DFT results

1. Li₄Pm₂TlAl [R-3m], (01-12) face: r2SCAN work function φ 2.49 eV
2. Cs4(CN)I3 [R3m], (31-42) surface: r2SCAN surface formation energy 0.13 J m⁻²
3. NiTh₄N₄ [I4/mmm]: r2SCAN direction-averaged CLTE at 300 K (full QHA with r2SCAN) 6.8 10⁻⁶/K, proportion of the positive part of the thermal expansion coefficient α at 300 K cancelled by phonons with Grüneisen parameter γ < 0, from the r2SCAN functional 0.00 %, minimum principal CTE α_min at 300 K (r2SCAN) 6.4 10⁻⁶/K, largest principal value of the r²SCAN thermal expansion tensor at 300 K 7.1 10⁻⁶/K
4. Rb₂KP [F-43m]: LAK volume per atom 33.2 Å3/atom
5. ilmenite-type CaSnO₃: HSE06 computed E_g (direct) 5.13 eV, computed E_g^SOC 4.85 eV, density 5.15 g cm⁻³, decomposition energy (negative if stable) -10 meV atom⁻¹ [lab value: band gap = 4.4 eV (powder, optical absorption); CaSnO3 (perovskite type, Pnma): density = 5.572 g/cm³ (X-ray cell volume)]
6. MgHg₂CoTe₄ [I-42m]: r2SCAN+rVV10 enthalpy of formation -0.31 eV atom⁻¹
7. RbRa₄B₃N₆ [Im-3m]: r2SCAN, harmonic lowest Γ-point optical phonon frequency (r2SCAN, negative if imaginary) 19 1/cm, ω_max(Γ) (r2SCAN, no LO-TO splitting) 1654 1/cm, r2SCAN frequency of the softest cell-doubling mode (imaginary shown as negative) -21 1/cm, frequency of the most unstable phonon mode from r2SCAN (negative, or 0 if all modes are stable) -21 1/cm, highest phonon frequency calculated with r2SCAN 1703 1/cm
8. YAu₂O₄ [C2/c]: r2SCAN energy of the lowest non-altermagnetic order relative to the lowest altermagnetic order -2.9 meV per magnetic atom
9. Fe₅B₂P [I4/mcm]: r2SCAN with spin-orbit coupling, self-consistent E_MCA per magnetic atom (self-consistent r2SCAN+SOC) 0.016 meV
10. AuIn₂Bi [P-3m1]: r2SCAN+rVV10 volume per atom 26.1 Å3/atom
11. CoRhBi [I-4m2]: r2SCAN+rVV10 modulus of rigidity (G) 19 GPa, Young's modulus 55 GPa
12. LiMn₂Ga [Fm-3m], (331) face: r2SCAN surface formation energy 1.31 J m⁻²